PBEsol predicts that ordered AlAs0.8P0.2 (space group I-4) has a second-order elastic constant C13 of 56.82 GPa, a second-order elastic constant C33 of 111.6 GPa, a second-order elastic constant C44 of 52.54 GPa, a Poisson's ratio (Hill) of 0.272, a Vickers hardness H_V from an empirical formula of 6.109 GPa and a polycrystalline P-wave velocity of 6.121 km s⁻¹.

PBEsol predicts that intermetallic LuGa2 (space group P6/mmm) has a second-order elastic constant C13 of 70.10 GPa, a second-order elastic constant C33 of 90.87 GPa, a second-order elastic constant C44 of 79.88 GPa, a Poisson's ratio (Hill) of 0.248, a polycrystalline P-wave velocity of 4.046 km s⁻¹ and a polycrystalline transverse sound velocity of 2.343 km s⁻¹.

r2SCAN predicts that scandium zirconium tantalum oxide (ScZrTaO6) (space group P-31c) (on the lattice of ScTiTaO6) has a second-order elastic constant C13 of 167.2 GPa, a second-order elastic constant C33 of 257.2 GPa, a second-order elastic constant C44 of 116.4 GPa, a Poisson's ratio (Hill) of 0.319, a polycrystalline P-wave velocity of 7.460 km s⁻¹ and a polycrystalline transverse sound velocity of 3.847 km s⁻¹.

PBEsol predicts that UGeS (space group P4/nmm) has a second-order elastic constant C13 of 35.93 GPa, a second-order elastic constant C33 of 193.5 GPa, a second-order elastic constant C44 of 70.53 GPa, a largest atomic spin magnetic moment of 1.531 Bohr magnetons, a Poisson's ratio (Hill) of 0.224 and a polycrystalline P-wave velocity of 4.588 km s⁻¹. Measurements on UGeS (P4/nmm) find an ordered moment of 1.26 μB (for U, 4 K, neutron powder diffraction).

PBEsol predicts that europium cobalt phosphide (EuCo4P3) (space group P4/mmm) (on the lattice of EuCu4P3) has a second-order elastic constant C13 of 40.28 GPa, a second-order elastic constant C33 of 81.78 GPa, a second-order elastic constant C44 of 66.39 GPa, a largest atomic spin magnetic moment of 6.641 Bohr magnetons, a Poisson's ratio (Hill) of 0.193 and a polycrystalline P-wave velocity of 4.506 km s⁻¹.

rVV10 predicts that MnIrCoAl (space group P4/nmm) has a second-order elastic constant C13 of 159.9 GPa, a second-order elastic constant C33 of 271.6 GPa, a second-order elastic constant C44 of 120.9 GPa, a largest atomic spin magnetic moment of 3.034 Bohr magnetons, a magnetocrystalline anisotropy energy (positive for an easy axis) of 0.187 meV atom⁻¹ and a magnetocrystalline anisotropy constant K (K > 0 for an easy axis) of 2.287 MJ/m³.

r2SCAN predicts that ruthenium germanide (RuGe2) (space group P4/mmm) has a second-order elastic constant C13 of 75.39 GPa, a second-order elastic constant C33 of 323.7 GPa, a second-order elastic constant C44 of 62.73 GPa, a Poisson's ratio (Hill) of 0.278, a polycrystalline P-wave velocity of 5.399 km s⁻¹ and a polycrystalline transverse sound velocity of 2.995 km s⁻¹.

HSE06 predicts that D022 TiAl3 has a second-order elastic constant C13 of 46.88 GPa, a second-order elastic constant C33 of 235.0 GPa, a second-order elastic constant C44 of 101.0 GPa, a Poisson's ratio (Hill) of 0.173, a polycrystalline P-wave velocity of 8.424 km s⁻¹ and a polycrystalline transverse sound velocity of 5.296 km s⁻¹. In experiments on it, the C13 is 45.5 GPa (tetragonal, single crystal), the C33 is 217.5 GPa (tetragonal, single crystal), the C44 is 92 GPa (tetragonal, single crystal) and the Poisson's ratio is 0.16 (single crystal).

PBEsol gives La2CdZnSb2O2 (space group P-4m2) a second-order elastic constant C13 of 41.97 GPa, a second-order elastic constant C33 of 77.93 GPa, a second-order elastic constant C44 of 11.36 GPa, a Poisson's ratio (Hill) of 0.337, a polycrystalline P-wave velocity of 3.701 km s⁻¹ and a polycrystalline transverse sound velocity of 1.837 km s⁻¹.

PBEsol gives thallium ytterbium sulfide (TlYbS2) (space group P6_3/mmc) a second-order elastic constant C13 of 33.92 GPa, a second-order elastic constant C33 of 100.7 GPa, a second-order elastic constant C44 of 27.87 GPa, a Poisson's ratio (Hill) of 0.269, a polycrystalline P-wave velocity of 3.497 km s⁻¹ and a polycrystalline transverse sound velocity of 1.967 km s⁻¹.

r2SCAN predicts that intermetallic MnRu2In3 (space group P4/mmm) has a second-order elastic constant C13 of 100.3 GPa, a second-order elastic constant C33 of 203.2 GPa, a second-order elastic constant C44 of 79.21 GPa, a largest atomic spin magnetic moment of 3.776 Bohr magnetons, an atomic orbital magnetic moment (most magnetic element) of 0.018 Bohr magnetons and a Poisson's ratio (Hill) of 0.284.

r2SCAN gives Nb2MoNi (space group P4/mmm) a second-order elastic constant C13 of 136.0 GPa, a second-order elastic constant C33 of 323.1 GPa, a second-order elastic constant C44 of 45.08 GPa, a Poisson's ratio (Hill) of 0.369, a polycrystalline P-wave velocity of 5.639 km s⁻¹ and a polycrystalline transverse sound velocity of 2.571 km s⁻¹.

r2SCAN predicts that Ni3In (space group I4/mmm) has a second-order elastic constant C13 of 164.8 GPa, a second-order elastic constant C33 of 198.6 GPa, a second-order elastic constant C44 of 92.35 GPa, a Poisson's ratio (Hill) of 0.360, a polycrystalline P-wave velocity of 5.089 km s⁻¹ and a polycrystalline transverse sound velocity of 2.381 km s⁻¹.

PBEsol predicts that Pt2Ni3 (space group I4/mmm) has a second-order elastic constant C13 of 201.9 GPa, a second-order elastic constant C33 of 293.2 GPa, a second-order elastic constant C44 of 143.1 GPa, a largest atomic spin magnetic moment of 0.705 Bohr magnetons, a Poisson's ratio (Hill) of 0.315 and a polycrystalline P-wave velocity of 5.042 km s⁻¹.

HSE06 gives ScAsS4 (space group I-4) (remark: doubtful: it relaxed to a cell whose proportions differ from the given one's by over 8%) a second-order elastic constant C13 of 9.12 GPa, a second-order elastic constant C33 of 12.17 GPa, a second-order elastic constant C44 of 7.58 GPa, a Poisson's ratio (Hill) of 0.343, a polycrystalline P-wave velocity of 2.585 km s⁻¹ and a polycrystalline transverse sound velocity of 1.264 km s⁻¹.

PBEsol gives intermetallic Hf2Al (space group I4/mmm) a second-order elastic constant C13 of 112.6 GPa, a second-order elastic constant C33 of 129.4 GPa, a second-order elastic constant C44 of 115.4 GPa, a Poisson's ratio (Hill) of 0.327, a polycrystalline P-wave velocity of 4.068 km s⁻¹ and a polycrystalline transverse sound velocity of 2.062 km s⁻¹.

PBEsol predicts that Mg2GeS4 (space group P-3m1) has a second-order elastic constant C13 of 31.36 GPa, a second-order elastic constant C33 of 140.9 GPa, a second-order elastic constant C44 of 26.57 GPa, a Poisson's ratio (Hill) of 0.292, a polycrystalline P-wave velocity of 5.546 km s⁻¹ and a polycrystalline transverse sound velocity of 3.006 km s⁻¹.

PBEsol predicts that CsKCa2P2 (space group P4mm) has a second-order elastic constant C13 of 17.25 GPa, a second-order elastic constant C33 of 40.29 GPa, a second-order elastic constant C44 of 3.15 GPa, a median energy of optical transitions of 3.849 eV and a Poisson's ratio (Hill) of 0.336.

r2SCAN+rVV10 gives intermetallic Co2Ir4GaAl (space group P4/mmm) a second-order elastic constant C13 of 209.6 GPa, a second-order elastic constant C33 of 373.1 GPa, a second-order elastic constant C44 of 144.1 GPa, a largest atomic spin magnetic moment of 2.298 Bohr magnetons, an atomic orbital magnetic moment (most magnetic element) of 0.113 Bohr magnetons and a Poisson's ratio (Hill) of 0.322.

PBEsol gives intermetallic Mn2Pd4InBi (space group R-3m) a second-order elastic constant C13 of 100.6 GPa, a second-order elastic constant C33 of 182.7 GPa, a second-order elastic constant C44 of 22.40 GPa, a largest atomic spin magnetic moment of 4.022 Bohr magnetons, a Poisson's ratio (Hill) of 0.427 and a polycrystalline P-wave velocity of 3.864 km s⁻¹.

PBEsol gives ScB6As7 (space group R3) a second-order elastic constant C13 of 73.68 GPa, a second-order elastic constant C33 of 245.5 GPa, a second-order elastic constant C44 of 42.37 GPa, a Poisson's ratio (Hill) of 0.315, a polycrystalline P-wave velocity of 5.940 km s⁻¹ and a polycrystalline transverse sound velocity of 3.086 km s⁻¹.

PBEsol predicts that ScPtCu2 (space group P4/mmm) has a second-order elastic constant C13 of 125.5 GPa, a second-order elastic constant C33 of 181.0 GPa, a second-order elastic constant C44 of 43.27 GPa, a Poisson's ratio (Hill) of 0.377, a polycrystalline P-wave velocity of 4.411 km s⁻¹ and a polycrystalline transverse sound velocity of 1.962 km s⁻¹.

PBEsol gives zinc tantalum oxide (ZnTa2O6) (space group P4_2/mnm) a second-order elastic constant C13 of 152.0 GPa, a second-order elastic constant C33 of 380.3 GPa, a second-order elastic constant C44 of 78.82 GPa, a Poisson's ratio (Hill) of 0.315, a polycrystalline P-wave velocity of 6.108 km s⁻¹ and a polycrystalline transverse sound velocity of 3.173 km s⁻¹.

PBEsol gives barium palladium nickel antimonide (Ba2PdNiSb2) (space group P-6m2) a second-order elastic constant C13 of 30.80 GPa, a second-order elastic constant C33 of 73.80 GPa, a second-order elastic constant C44 of 24.56 GPa, a largest atomic spin magnetic moment of 0.167 Bohr magnetons, a Poisson's ratio (Hill) of 0.333 and a polycrystalline P-wave velocity of 3.577 km s⁻¹.